Calculated properties

| Compound | Symmetry | Case | Functional | Remark | Cell volume per atom [Å^3/atom] | experiment |
|---|---|---|---|---|---|---|
| Ni5PdSn2 | I4/mmm | - | SOGGA11 | - | 14.4 | - |
| SrSnHgO2I2 | Cm | - | r2SCAN | - | 25.9 | - |
| orthorhombic SiS2 | Ibam | -3% uniaxial strain along [100] | LDA | doubtful: it relaxed to a cell whose proportions differ from the given one's by over 8% | 22.4 | unstrained SiS2 (Ibam): volume 24.65 Å³/atom (diffraction) |
| Ag2CoSn | P6_3/mmc | - | MACE-MPA-0 (machine-learned potential) | - | 17.7 | - |
| RbAlSe2 | R-3m | - | SCAN | - | 25.0 | - |
| Ca2Zr2PbGeO10 | P1 | - | LDA | - | 13.1 | - |
| Ti6In2N | P4/mmm | - | MS-B86bl | - | 16.2 | - |
| CaPdGa2Pb | I4mm | - | SOGGA11 | doubtful: it relaxed to a cell whose proportions differ from the given one's by over 8% | 23.4 | - |
| MgZr2Ti | P4/mmm | - | HISS+SOC | - | 21.8 | - |
| Ta2WMo | F-43m | - | AM05 | - | 16.4 | - |
| Cs3RbBr3I | Amm2 | - | r2SCAN | - | 49.5 | - |
| Pb2NH | P-3m1 | - | vdW-DF2 | - | 20.8 | - |